Calculated properties

CaCdIn(OH)S3 (R-3m) / HSE06+D3 / theoretical energy gap 2.07 eV
tetragonal Ba₃Sc₂O₅F₂ (I4mm) / DFT-HSE06 / theoretical energy gap 5.16 eV
Bi2Se2S (P-3c1) / rev-vdW-DF2 / theoretical energy gap 0.44 eV
monoclinic lanthanum yttrium aluminum oxide LaYAl₂O₆ (P2₁/m) / DFT-HSE06 / theoretical energy gap 6.07 eV
Zr4Co2C (Fd-3m) / DFT-r2SCAN / theoretical energy gap 0.00 eV
LuZnGaO4 (P2/m) / DFT-r2SCAN / theoretical energy gap 1.95 eV
orthorhombic NaB₃CN₂ (Cmcm) / DFT-HSE06 / theoretical energy gap 1.68 eV
monoclinic Ba₈IrV₁₅O₄₀(SeO₃)₈ (Pm) / DFT-r2SCAN / theoretical energy gap 0.79 eV
tetragonal calcium zinc oxide Ca₁₅ZnO₁₆ (P4₂/nmc) / r²SCAN0 / theoretical energy gap 5.30 eV
V4Ni12Cu3Ga (P21/m) / DFT-r2SCAN / theoretical energy gap 0.00 eV
trigonal magnesium dibromide (P-31m) / DFT-r2SCAN / theoretical energy gap 3.81 eV [lab value: MgBr2 (P-3m1): band gap = 8.2 eV]
trigonal Y₄(P₂Se₆)₃ (P321) / DFT-HSE06 / theoretical energy gap 2.31 eV
cubic gallium aluminum phosphide Ga₇AlP₈ (F-43m) / DFT-HSE06 / theoretical energy gap 2.25 eV
orthorhombic AgB₃O₅ (P2₁2₁2₁) / DFT-HSE06 / theoretical energy gap 4.04 eV
fcc calcium metal (Fm-3m) / r²SCAN+rVV10 / theoretical energy gap 0.00 eV [lab value: band gap = 0 eV (fcc, a metal, no gap)]
monoclinic silver gold aluminum oxide AgAuAl₂O₄ (P2/m) / DFT-r2SCAN / theoretical energy gap 1.28 eV
rhombohedral Ba₇Ru₄O₁₅Cl₂ (R-3m) / DFT-r2SCAN / theoretical energy gap 0.00 eV
Ag2CuVO4 (Cc) / DFT-HSE06 / theoretical energy gap 2.03 eV
LaSc(BO3)2 (P21/m) / DFT-HSE06 / theoretical energy gap 6.00 eV
tetragonal radium tin arsenide RaSnAs₂ (I4/mcm) / HSE06 with spin-orbit coupling / theoretical energy gap 0.07 eV
hexagonal zinc rhenium nitride ZnRe₃N₆ (P6₃/mcm) / DFT-PBEsol / theoretical energy gap 0.00 eV
orthorhombic Cs₃Li₂CuSeS₂ (Pmmn) / DFT-HSE06 / theoretical energy gap 2.53 eV
tetragonal barium molybdate(VI) / an optimally tuned hybrid with spin-orbit coupling / theoretical energy gap 6.62 eV [lab value: optical gap = 4.47 eV (scheelite, powder, ball-milled 30 min at 850 rpm, crystallite size 27 nm, UV-Vis absorption)]
Pb8Ti15MoO40 (Pm) / r²SCANh / theoretical energy gap 1.67 eV
orthorhombic lithium cobalt iron oxide Li₄CoFe₃O₈ (Pmma) / DFT-r2SCAN / theoretical energy gap 1.20 eV
triclinic SrLa₁₂Sn₂MoO₂₄ (P-1) / DFT-HSE06 / theoretical energy gap 1.57 eV
tetragonal Hf-Ti-Os-Au compound Hf₂TiOs₂Au₂ (I4/mmm) / DFT-r2SCAN / theoretical energy gap 0.00 eV
rhombohedral silver chromium diselenide (R3m) / r²SCAN+rVV10 / theoretical energy gap 0.81 eV [lab value: band gap = 0.5 eV (ordered layered phase, single crystal, optical conductivity from reflectivity)]
monoclinic calcium tin telluride Ca₄SnTe₅ (P2₁/m) / DFT-r2SCAN / theoretical energy gap 0.81 eV
orthorhombic yttrium hafnium sulfide Y₂HfS₅ (Pnma) / an optimally tuned hybrid with spin-orbit coupling / theoretical energy gap 2.22 eV
triclinic zinc indium gallium oxide Zn₈In₃Ga₅O₂₀ (P1) / DD-RSH-CAM with spin-orbit coupling / theoretical energy gap 4.25 eV
monoclinic Cs₅As₃O₁₀ (C2/c) / r²SCAN+rVV10 / theoretical energy gap 4.20 eV